According to PBE+D3, ordered Ga0.25Al0.75N (No. 8) has an electron band mass of 0.31 mₑ. Experiment gives CaTe (Fm-3m) a volume of 31.93 Å³/atom (diffraction). At the PET-OMat-S (machine-learned potential) level, zinc-blende CaTe shows a cell volume per atom of 45.0 A^3/atom. According to r2SCAN+rVV10, VSnS4 (No. 164) has a D(E) averaged from about 0.4 eV below to about 0.4 eV above EF of 0.249 states/eV per atom, a spin polarization around the Fermi energy of 29.27 % and a largest local magnetic moment (spin contribution) of 1.240 Bohr magnetons. According to r2SCAN+rVV10, AuGaF4 (Cmmm) has a calculated smallest valence-to-conduction band gap at the same k-point of 0.686 eV. According to r2SCAN, Al2GaAs3 (No. 119) has an orientationally averaged effective hole mass (harmonic average) of 0.219 mₑ, a Hill shear modulus of 46.18 GPa, an E_VRH of 115.0 GPa, a Poisson's ratio νH in the Hill approximation of 0.245 and a Vickers hardness (empirical model) of 6.973 GPa. According to PBE, a free-standing 2D crystal of NiCl2 (remark: without LO-TO splitting) has a highest optical phonon frequency at Γ of 261 cm-1. According to PBEsol, AlGaInN3 (No. 156) (+2.4% uniaxial strain along [0001], other dimensions held) has a total energy per atom referenced to zero strain of 7.700 meV per atom and a uniaxial normal stress (compression negative) of 8.381 GPa. At the rev-vdW-DF2 level, ordered InCl0.5I0.5 (No. 38) shows a calculated smallest valence-to-conduction band gap at the same k-point of 1.252 eV. At the r2SCAN level, GeSb2SeTe3 (No. 44) shows a ΔEf of -0.03 eV/atom. At the PET-OMat-S (machine-learned potential) level, B3Al3N5P (P3m1) shows a compression modulus of 211 GPa. At the PBE level, Pt4NaKSe3S3 (No. 8) shows a cell volume per atom of 24.2 A^3/atom. At the HSE06@PBE level, ZrHfS3Se (No. 156) (+1.2% biaxial strain in the (0001) plane) shows a calculated bandgap of 1.45 eV.